Ag2NiSn (Pmn21), (100) surface, 9.1 Å film by PW91 => work function 4.53 eV
InGaNAs (R3m), (11-20) surface, 7.6 Å film by DFT-LDA => computed smallest direct gap 0.635 eV
MnP (Pnma, no. 62), (100) surface plane, 10.3 Å film by DFT (PBE) (remark: doubtful: it includes the strain energy of another functional's geometry) => surface energy 2.44 J/m2
NbTa3Si4C8 (P3m1, no. 156) by r2SCAN meta-GGA => formation energy -0.11 eV/atom
ordered AlP0.5Sb0.5 (R3m, no. 160), (11-20) surface plane, 8.3 Å film by HSE06@PBE => computed smallest direct gap 1.866 eV
AlB3P4 (C2/m), sheet, 1 layer by optB88-vdW => electron affinity 5.17 eV
NbVO4 (Cmmm, no. 65) by optB88-vdW => density of states within about 0.4 eV of the Fermi level 0.527 states/eV per atom, spin polarisation near the Fermi level 79.51 %, largest spin moment on one atom 1.530 μB
PbGe (F-43m, no. 216), (110) surface plane, 9.1 Å film by DFT (PBE) => work function 4.27 eV
stishovite (SiO2) (P42/mnm), (100) surface, 6.3 Å film by r2SCAN meta-GGA => electron affinity 3.88 eV; vs experiment: SiO2 (phase not stated): electron affinity = 0.9 eV
SiSn (Pmma), (001) surface, 12.2 Å film, hydrogen-capped by DFT (PBE) => computed smallest direct gap 0.300 eV
SnPt2Li (P63/mmc, no. 194), (10-10) surface plane, 7.8 Å film by DFT (PBE) => mean distance to the nearest neighbour 2.667 Å, distance between the film's outermost nuclei 6.171 Å, shortest distance between two atoms 2.589 Å
Al2CuAg, (110) slab, about 8 Å thick, with Au for the outermost Ag by DFT-LDA => work function 4.79 eV
VRh2Sn (I4/mmm), (100) surface, 6.0 Å film by PET-OMat-S (machine-learned potential) => surface energy 1.74 J/m2
AuAgNa2TeSe (Pmm2, no. 25) by PET-MAD-S 1.6 (machine-learned potential) => volume 23.8 Å³/atom
NbRuAl2 (I-4m2), (100) surface, 3.9 Å film by DFT (PBEsol) => surface energy 1.90 J/m2
1T-HfS2 (P-3m1) by optB86b-vdW => mean electron effective mass 0.55 m_e
RuHfBa2O6 (P4/mmm, no. 123) by r2SCAN meta-GGA (remark: not the ground state) => density of states within about 0.4 eV of the Fermi level 0.193 states/eV per atom, spin polarisation near the Fermi level -71.59 %, largest spin moment on one atom 1.530 μB
NbTi3N4 (P4/mmm, no. 123) by DFT (PBE) => density of states within about 0.4 eV of the Fermi level 0.453 states/eV per atom
AlRu2Ta (P4/mmm, no. 123), silver on the ruthenium site (Ag_Ru), 1 in 16 by DFT (PBEsol) => substitution energy 2.27 eV
zinc-blende InP, (110) surface plane, 6.3 Å film by PBE0@PBE => electron affinity 4.02 eV; vs experiment: electron affinity = 4.38 eV (single crystal, (110) face, photoelectric threshold minus gap)
Mg3PAs (Cmme, no. 67) by HSE06 hybrid DFT => computed band gap 1.12 eV
HfMoAs2 (Imm2), (010) surface, 3.5 Å film by r2SCAN meta-GGA => electron affinity 5.13 eV
TiHf2Se6 (C2/m, no. 12), neutral native selenium interstitial (Se_i), 27-atom cell, from the pure elements by optB88-vdW (remark: doubtful: it includes the strain energy of another functional's geometry) => formation energy 1.89 eV
ordered Si0.375Ge0.625 (P-43m, no. 215) by DFT-LDA => highest zone-centre vibration of the computed cell 410.7 cm⁻¹, energy of mixing from Ge and Si in the Fd-3m structure 15.57 meV/atom
CdZn2In2O6 (R3m), Au substituting for Zn (site 1 of 2), 1 in 8 by DFT (PBE) => substitution energy 4.04 eV
PdNiGe2 (P21/m), (010) surface, 7.1 Å film by DFT (PBE) => density of states within about 0.2 eV of the Fermi level 0.495 states/eV per atom
Hf5C2N3 (R-3m, no. 166) by DFT (PBE) (remark: without LO-TO splitting) => highest zone-center phonon frequency 622 cm-1
chalcopyrite AgGaS2 (I-42d), (110) surface, 6.1 Å film by rSCAN => ionization energy 6.30 eV
NiTe2 (Pa-3), neutral Ni-on-Te antisite, 24-atom cell by r2SCAN meta-GGA (remark: doubtful: the moment doesn't fit the electron count, so bands are partly filled on this k-mesh) => net spin moment of the cell 1.657 μB, largest spin moment on one atom 0.911 μB
W (Im-3m), (111) surface, 10.9 Å film by EAM (force field) => surface energy 2.96 J/m2; vs experiment: W (bcc, Im-3m): mean surface energy = 2.8 J/m²
Lu2RbCsSe4 (C2/m, no. 12), (010) surface plane, 4.2 Å film by DFT (PBE) => surface energy 0.27 J/m2
HfO2 (P42/nmc) by r2SCAN meta-GGA => computed smallest direct gap 5.335 eV; vs experiment: HfO2 (monoclinic, P21/c): smallest direct gap = 5.61 eV (powder, 300 K, diffuse reflectance)